crystal & symmetry & system & method & remark & V/N [Å3/atom] & experiment \\
\hline
MgNi2P2 & I4/mmm & - & GGA-PBEsol & - & 13.0 & - \\
Ag3 Bi1 Se4 & C2/m & - & GGA-PBEsol & - & 22.2 & - \\
ordered In$_{0.75}$Ga$_{0.25}$P$_{0.75}$As$_{0.25}$ & Amm2 & - & r²SCAN & - & 25.0 & - \\
InAl3P3Sb & Pmm2 & -3% biaxial strain in the (001) plane & HSE & - & 23.0 & - \\
Mg2 Pd3 Sb1 & P-3m1 & -2.4% biaxial strain in the (0001) plane & r²SCAN+SOC & - & 16.1 & - \\
As3 H4 Sb1 Sr4 & Cm & - & GGA-PBEsol & - & 22.3 & - \\
S2 Se2 Te2 Zr3 & P3m1 & - & rev-vdW-DF2 & - & 26.3 & - \\
L12 TiPd$_{3}$ & Pm-3m & +3% uniaxial strain along [111] & LAK & - & 16.0 & unstrained TiPd3 (Pm-3m): volume 13.94 Å³/atom (diffraction) \\
double perovskite Sr$_{2}$AlNbO$_{6}$ & - & +1.5% uniaxial strain along [111] & GGA-PBEsol & - & 11.8 & - \\
scheelite-type BaWO$_{4}$ & - & at 1.5 GPa & r²SCAN & - & 16.5 & - \\
Ga3 Pd2 & P-3m1 & - & PET-OMat-S (machine-learned potential) & - & 17.0 & - \\
Bi1 Na2 O4 Y1 & P2/m & - & SevenNet-l3i5 (machine-learned potential) & - & 14.9 & - \\
In1 K1 O2 & P6$_{3}$/mmc & - & MACE-MPA-0 (machine-learned potential) & - & 15.2 & - \\
Sc2AlN3 & I4/mmm & at 1.5 GPa & r²SCAN & - & 10.5 & - \\
ordered Sn$_{0.25}$Si$_{0.75}$ & Cm & - & HSE & - & 23.3 & - \\
Ge4SSe3 & Pmmm & - & r²SCAN & - & 21.6 & - \\
SrO & P63/mmc & started as wurtzite & LDA & - & 19.4 & SrO (Fm-3m): volume 17.18 Å³/atom (diffraction) \\
Ta2Nb2S7Se & P3m1 & - & rev-vdW-DF2 & - & 19.6 & - \\
Cu1 In1 Pt2 & I4/mmm & - & PET-OMAD-S (machine-learned potential) & - & 15.2 & - \\
ZrIrAgIn & F-43m & - & MACE-MPA-0 (machine-learned potential) & - & 18.6 & - \\
Ba2 K1 O1 Sb1 & P4/mmm & - & MS1 & - & 31.2 & - \\
F1 O2 Ta1 & Imma & - & vdW-DF-C09 & - & 15.2 & - \\
Bi1 Lu1 Sc1 Te1 & P1 & - & r²SCAN & - & 27.5 & - \\
ZrAgCu & I4mm & - & WC & - & 16.6 & - \\
SC16 GaAs & - & +2.25% biaxial strain in the (111) plane & GFN1-xTB (tight binding) & - & 22.7 & unstrained GaAs (F-43m): volume 22.59 Å³/atom (diffraction) \\
Cs1 Hg1 Na1 O2 & I4mm & - & SevenNet-l3i5+D3(BJ) (machine-learned potential) & - & 23.9 & - \\
Si1 Sr2 Zn1 & Amm2 & - & MS2 & - & 29.6 & - \\
Cs1 I1 O6 Pb1 & P312 & - & LAK & - & 19.4 & - \\
Br1 I1 S2 V1 & P-1 & - & MACE-MPA-0+D3(BJ) (machine-learned potential) & doubtful: it relaxed to a cell whose proportions differ from the given one's by over 8% & 23.9 & - \\
Ba1 Bi1 F1 Sr1 & P4/nmm & - & r²SCAN+D3(BJ) & - & 32.4 & - \\
Sr2TeI2 & P-3m1 & - & HSE06+D3 & - & 43.1 & - \\
ordered Cd$_{0.5}$Hg$_{0.5}$Se$_{0.25}$S$_{0.75}$ & C2 & - & GGA-PBEsol & - & 25.8 & - \\